[PET-OMAD-S (machine-learned potential)] LiRhSe2 (lithium rhodium selenide) in P-3m1, trigonal, at 4 GPa: mean atomic volume = 16 A^3/atom
[QSGW] Cl in P21/c: calculated lowest direct band-gap energy E_dir = 6.383 eV
[r²SCAN] B2GeHgO6 in R-3, rhombohedral, -2.25% biaxial strain in the (11-20) plane, other dimensions held (remark: doubtful): directional harmonic mean hole mass ⟨1/mh*⟩⁻¹ = 1.709 mₑ
[r²SCAN] HgLi2S2SnTe2 in C2, monoclinic, +3.6% shear strain between [010] and [001]: E(ε) − E(0) = 2.357 meV per atom, shear stress component = 0.722 GPa
[r²SCAN] Ba4ClSbTe2 in I4/mmm, tetragonal: mean atomic volume = 43 A^3/atom
[GGA-PBEsol] VRh intermetallic in Cmmm, orthorhombic, -0.75% uniaxial strain along [010]: electronic density of states near the Fermi level (within about 0.2 eV) = 0.833 states/eV per atom, average electron speed at the Fermi level = 2.748 10⁵ m/s, E(ε) − E(0) = 0.582 meV per atom, uniaxial stress σ (positive in tension) = -1.683 GPa
[GGA-PBEsol] CoFeIP, 2D sheet, +3% biaxial strain in its plane (remark: doubtful): E(ε) − E(0) = 16.92 meV per atom, average in-plane stress σ2D (+ tensile, − compressive) = 2.581 N/m
[r2SCANh] Al2AsCa4Ge2P in Pm, monoclinic, on the lattice of Sr4Al2Ge2AsP: onset energy of strong light absorption (abs. coeff. 10/μm) = 1.420 eV, reflectance (589 nm) = 33.94 %, refractive index n (λ = 589 nm) = 3.469, refractive index n (λ = 193 nm) = 1.215, Im(ñ) at 193 nm = 2.016
[MACE-MPA-0 (machine-learned potential)] La8O8STe3 in P4/mmm, tetragonal: bulk modulus B = 68 GPa
[mBEEF] TiP-type HfAs in P63/mmc, +2% biaxial strain in the (0001) plane: electronic density of states near the Fermi level (within about 0.2 eV) = 0.316 states/eV per atom
[HSE12] RuCoNi2Al6 intermetallic in P3m1, trigonal: electronic density of states near the Fermi level (within about 0.2 eV) = 0.316 states/eV per atom
[r²SCAN] Ga2In3N3Sb2 in Imm2, orthorhombic: calculated band-gap energy = 0.0 eV
[SevenNet-l3i5 (machine-learned potential)] Cd3Se5TeZn3 in P3m1, trigonal: E_f = -0.6 eV per atom
[PET-OMAD-S (machine-learned potential)] La5SSe4 in I4/mmm, tetragonal: E_f = -1.9 eV per atom
[vdW-DF2] Nb7Pt intermetallic in R-3m, rhombohedral: electronic density of states near the Fermi level (within about 0.4 eV) = 0.860 states/eV per atom
[HSE] Rb3KCa2Pb2 intermetallic in Pm, monoclinic: calculated band-gap energy = 0.0 eV
[HSE06+D3] CO2-III in Cmce: calculated band-gap energy = 8.3 eV
[HSE] Ag4Au4Al intermetallic in Cm, monoclinic, -2% biaxial strain in the (001) plane: calculated band-gap energy = 0.0 eV
[MACE-MPA-0 (machine-learned potential)] TaCrPt6 in P-6m2: E_f = -0.4 eV per atom
[mBJ] AsCs2PSr2 in P4mm, tetragonal, -2.25% biaxial strain in the (001) plane: calculated lowest direct band-gap energy E_dir = 2.449 eV
[vdW-DF-cx] PbCl2-type Cl2Sn, started as P21/c: mean atomic volume = 24 A^3/atom; vs measured: volume = 26.49 Å³/atom (diffraction)
[r2SCAN+D3(BJ)] C2HgN2 in I-42d, tetragonal, at 2 GPa: me* = 1.45 mₑ
[AM05] Co2Pd2Fe intermetallic in I4mm, tetragonal: electronic density of states near the Fermi level (within about 0.2 eV) = 0.847 states/eV per atom, spin polarisation near the Fermi level = -59.83 %, maximum local spin moment = 2.773 μ_B
[HSE] Pd8SeTe in C2, monoclinic, +2% biaxial strain in the (001) plane: electronic density of states near the Fermi level (within about 0.2 eV) = 0.456 states/eV per atom
[GGA-PBEsol] Nb3Rh intermetallic in Cmcm, orthorhombic: electronic density of states near the Fermi level (within about 0.2 eV) = 0.712 states/eV per atom, VRH shear modulus G = 76.11 GPa, Young's modulus (Voigt–Reuss–Hill average) = 204.1 GPa, Poisson's ratio (Voigt–Reuss–Hill average) = 0.341, isotropic aggregate VP = 5.708 km/s, speed of sound (shear waves, polycrystal) = 2.805 km/s
[GGA-PBEsol] Rb2PbHfSe4 (rubidium lead hafnium selenide) in P-1, triclinic, P2/m order: mean atomic volume = 29 A^3/atom
[GGA-PBEsol] Ba2BiNbO6 (barium bismuth niobium oxide) in P-1, triclinic: E_f = -2.6 eV per atom
[GGA-PBEsol] SnGeSe2 in C2/m: energy relative to the ordered C2/m structure = -5.943 meV per atom
[PET-MAD-S 1.6 (machine-learned potential)] ZrRh intermetallic in Cmmm, orthorhombic: mean atomic volume = 18 A^3/atom; vs measured: ZrRh (Pm-3m): volume = 17.24 Å³/atom (diffraction)
[optB88-vdW] GeSeTe in P3m1, trigonal: lowest optical-branch frequency at the BZ center (negative for an imaginary mode) = 100.6 cm⁻¹
[DSH] C16H28N2S2Zn in C2, monoclinic: calculated lowest direct band-gap energy E_dir = 4.841 eV
[GGA-PBEsol] Sr3NbN3 (strontium niobium nitride) in Cmcm, orthorhombic: lowest optical-branch frequency at the BZ center (negative for an imaginary mode) = 24.23 cm⁻¹